DFT results

r2SCAN meta-GGA run on tetragonal GaInS2 (I4/mcm) finished: bulk modulus K = 39 GPa
DFT (PBEsol) run on GaPSSe3 (P1) finished: bulk modulus K = 22 GPa
PET-OMat-S (machine-learned potential) run on trigonal Zn2KRbAs2 (P-3m1) finished: bulk modulus K = 30 GPa
r2SCAN meta-GGA run on pyrite-type SnO2 (Pa-3) finished: bulk modulus K = 230 GPa; vs measured: bulk modulus = 252 GPa (powder, multi-anvil X-ray diffraction)